DFT results

YBiP2O8 in #119 was studied in DFT (r2SCAN), where its volume equals 12.5 Å3/atom.
SrZrO3 in Pnma was studied in SCAN, where its theoretical direct gap E_g^dir equals 4.30 eV and its theoretical SOC-corrected band gap equals 4.27 eV.
The (20-21) surface plane of NiAs-type TiAs was studied in r2SCAN+rVV10, where its γ_surf equals 1.67 J/m².
Within DFT (r2SCAN), SnInZr in #141 is found to have a ρ_calc of 7.90 g cm⁻³, a signed distance to the hull of all other phases (positive above) of 56 meV per atom, an E_coh of 4.15 eV atom⁻¹ and a total DOS at the Fermi energy of 0.33 per eV per atom.
Within DFT (r2SCAN), the (102) surface of Zn4Se3S in I-42m is found to have a γ_surf of 0.45 J/m².
Co4Mn3Si in #139 was studied in DFT (r2SCAN), where its ρ_calc equals 7.96 g cm⁻³, its signed distance to the hull of all other phases (positive above) equals 40 meV per atom, its E_coh equals 4.46 eV atom⁻¹ and its total DOS at the Fermi energy equals 0.54 per eV per atom.
The (111) surface plane of Mo5B6 in #65 was studied in DFT (r2SCAN), where its γ_surf equals 2.37 J/m².
LaMnB in P4/nmm was studied in DFT (r2SCAN), where its E_f equals -0.24 eV atom⁻¹.
Al2Rh in #227 was studied in DFT (r2SCAN), where its G equals 65 GPa and its elastic modulus (E) equals 169 GPa.
Within PBEsol+DMFT at 600 K, paramagnetic, Fe4Bi2O9 in #55 is found to have a maximum DMFT instantaneous local moment √⟨m_z²⟩ of 4.74 μB, a largest long-lived local moment of the paramagnet along a single axis from dynamical mean-field theory of 4.71 μB and a PM-phase electronic gap within DMFT of 2.84 eV. In the lab, it shows an optical gap of 2.13 eV (mullite-type, powder, direct transition, calcined above 873 K, diffuse reflectance).
In2Ag2GeS6 in #9 was studied in DFT (r2SCAN), where its G equals 17 GPa and its elastic modulus (E) equals 45 GPa.
Within r2SCAN+rVV10, Sr6HfSe8 in Fm-3m is found to have a volume of 31.1 Å3/atom.
Within optB86b-vdW, Pd3Te4 in C2/m is found to have a ρ_calc of 8.42 g cm⁻³, a signed distance to the hull of all other phases (positive above) of 6 meV per atom and a total DOS at the Fermi energy of 0.45 per eV per atom.
Ir2Ba4O9 in #164 was studied in r2SCAN+DMFT at 600 K, where its relative DMFT spectral weight of the magnetic ions at the poorer gap edge (taken as 0 for no gap or a gap set by a wide band) equals 0.00 %.
Within DD-r2SCANH with spin-orbit coupling, Ra2GaSbS5 in Pnma is found to have a DD-r2SCANH minimum direct gap minus fundamental gap of 0.03 eV.
Mn5Co2 in C2/m was studied in DFT (r2SCAN), where its volume equals 12.7 Å3/atom.
CaCr3O(PO4)3 in P21/m was studied in hybrid DFT (HSE06), where its theoretical band gap equals 3.40 eV.
smithsonite (ZnCO3) in #167 was studied in r2SCAN+rVV10, where its bulk elastic modulus equals 142 GPa. Measurements on it find a bulk modulus of 124 GPa (compression equation of state).
The (151) surface plane of Pd3Mn2 in #63 was studied in DFT (r2SCAN), where its γ_surf equals 1.53 J/m².
AcN in #186 was studied in r2SCAN+rVV10, where its G equals 17 GPa and its elastic modulus (E) equals 47 GPa.
Within DFT (r2SCAN), Ni4As3SeS4 in #146 is found to have an E_f of -0.35 eV atom⁻¹.
Within the RPA on formation and cohesion (on r2SCAN's orbitals), In2MgGeN4 in #7 (remark: from fcc In) is found to have an E_f (RPA) of -0.37 eV atom⁻¹.
Within r2SCAN+U, FeHoO3 in #62 is found to have a bulk elastic modulus of 199 GPa.
Within DFT (r2SCAN), Ni4MnCe in #216 is found to have a G of 63 GPa and an elastic modulus (E) of 166 GPa.
ZrAg3Te4 in #215 was studied in r2SCAN+rVV10, where its total magnetic moment per atom equals 0.00 μB per atom.
W7Ti in #229 was studied in DFT (r2SCAN), where its volume equals 15.8 Å3/atom.
Within DFT (r2SCAN), MnCaGe in #129 is found to have a bulk elastic modulus of 57 GPa.
Within DFT (r2SCAN), GaHf3C in #63 is found to have a bulk elastic modulus of 157 GPa.
Within hybrid DFT (HSE06), β-Si3N4 in P63/m is found to have an E (HSE06) of 335 GPa, a G of 130.6 GPa, a HSE06 bulk modulus of 257 GPa and a polycrystalline Poisson's ratio of 0.283. As measured, it has a Young's modulus of 304 GPa (β, ceramic, sintered), a shear modulus of 122 GPa (ceramic, 298 K, hot-pressed with Y2O3 sintering aid) and a bulk modulus of 220 GPa (β, ceramic, isotropic polycrystal).
Within r2SCAN+rVV10, HCl phase III is found to have a total magnetic moment per atom of 0.00 μB per atom.
Th2CN in #166 was studied in the RPA on the volume (on r2SCAN's orbitals), where its volume in the random-phase approximation equals 18.24 Å3/atom.
A15 NiV3 was studied in PBEsol+DMFT at 600 K with a fixed double counting, paramagnetic, where its DMFT gap in the paramagnetic phase equals 0.0 eV, its correlation-induced mass enhancement calculated with DMFT equals 1.34, its γ per formula unit (DMFT) equals 17.8 mJ/(mol K²), its maximum DMFT instantaneous local moment √⟨m_z²⟩ equals 1.89 μB and its largest long-lived local moment of the paramagnet along a single axis from dynamical mean-field theory equals 0.29 μB. In experiments on NiV3 (Pm-3n), the band gap is 0 eV (A15, a metal, no gap).